EuPtSb in Pnma by PBE+U => average volume per atom 24.3 Å³ per atom
NbO₆Pb₂Zr in P4/mmm, no. 123 by PBEsol => average volume per atom 13.7 Å³ per atom
CdI2-type HfSe₂, biaxially strained by +1.5% in the (0001) plane by r2SCAN+rVV10 => average volume per atom 25.8 Å³ per atom
α-Zr in P6₃/mmc, no. 194 by r2SCAN => average volume per atom 23.5 Å³ per atom [experiment: volume = 23.28 Å³/atom (diffraction)]